crystal & space group & system & method & mean atomic volume [Å³/atom] & measured \\
\hline
TaWMoN₃ & P3m1 & +1% biaxial strain in the (0001) plane & PET-MAD-S 1.6 (machine-learned potential) & 10.5 & - \\
ReVS4 & P-3m1 & - & PBE+D3(BJ) & 16.4 & - \\
NiSe & P4/nmm & - & LDA & 15.7 & NiSe (P63/mmc): volume = 15.51 Å³/atom (diffraction) \\
Cd₃PAs & Cmme & - & r2SCAN & 24.9 & - \\
Ge₄Si₃ & R3m & - & PET-MAD-S 1.6 (machine-learned potential) & 21.6 & - \\
Mg₃N₂O₈ & P2₁/c & - & SevenNet-0 (machine-learned potential) & 11.1 & - \\
HfZrO₄ & P-4m2 & +0.8% biaxial strain in the (110) plane & PET-OMAD-S (machine-learned potential) & 11.1 & - \\
GeSi7C8 & P3m1 & +2% uniaxial strain along [0001] & GFN1-xTB (tight binding) & 11.6 & - \\
RuGeO₄ & Cmmm & - & SevenNet-l3i5 (machine-learned potential) & 10.4 & - \\
WMoIrAg & Pmm2 & +0.8% uniaxial strain along [100] & LDA & 14.9 & - \\
SnSi₅Ge₆ & Pmm2 & - & PET-OMAD-S (machine-learned potential) & 22.3 & - \\
AuBiF₄ & Cmmm & - & r2SCAN+D3(BJ) & 18.6 & - \\
Ba₂BiTaO₆ & P4/mmm & - & MACE-MPA-0 (machine-learned potential) & 16.4 & - \\
GeSiO₄ & P1 & C2 order with 25% unlike pairs & PET-OMat-S (machine-learned potential) & 16.3 & - \\
cuprite (Cu₂O) & - & +1.5% uniaxial strain along [110] & PBEsol & 12.8 & unstrained Cu2O (Pn-3m): volume = 12.96 Å³/atom (diffraction) \\
Y₂SSe₂ & P-6m2 & - & PBEsol & 29.0 & - \\
Rb₂MnSe₂ & Ibam & - & PBEsol & 31.7 & volume = 33.13 Å³/atom (diffraction) \\
WTiSi₂ & R-3m & - & LDA & 15.4 & - \\
FePdCo₂ & I4/mmm & -2.4% biaxial strain in the (001) plane & CHGNet 0.3.0 (machine-learned potential) & 12.3 & - \\
HfZrNb₂O₈ & Amm2 & -2% biaxial strain in the (001) plane & PET-MAD-S 1.6 (machine-learned potential) & 10.5 & - \\
rutile HfO2 & P42/mnm & - & PBEsol+U & 12.4 & HfO2 (P21/c): volume = 11.53 Å³/atom (diffraction) \\
anti-rutile Ti₂N & - & at 4 GPa & PBEsol & 11.8 & Ti2N (P42/mnm) at ambient pressure: volume = 12.37 Å³/atom (diffraction) \\
In2BAs3 & P3m1 & - & PET-OMAD-S (machine-learned potential) & 23.2 & - \\
BaSrHfTiO6 & P4/nmm & -2.25% biaxial strain in the (001) plane & PBE & 13.2 & - \\
K2NiF4-type Sr₂RuO₄ & - & - & CHGNet 0.3.0 (machine-learned potential) & 14.1 & volume = 13.60 Å³/atom (diffraction) \\
La6PbSn & P4/mmm & - & PBE & 32.6 & - \\
In₃AlB₂As₆ & Cm & at 2.5 GPa & MACE-MPA-0 (machine-learned potential) & 22.1 & - \\
In₂Al₂N₃P & Pmm2 & +0.75% biaxial strain in the (001) plane & r2SCAN & 15.0 & - \\
BaCoOSe & Cmcm & -1.2% biaxial strain in the (001) plane & PET-OMat-S (machine-learned potential) & 21.3 & - \\
InCu7O4 & C2/m & - & MACE-MPA-0 (machine-learned potential) & 14.4 & - \\
TiTaRu₂ & P4/mmm & -1% biaxial strain in the (110) plane & PET-MAD-S 1.6 (machine-learned potential) & 15.1 & - \\
Ag2Ge2O3 & R-3m & at 3 GPa & PBEsol & 13.8 & - \\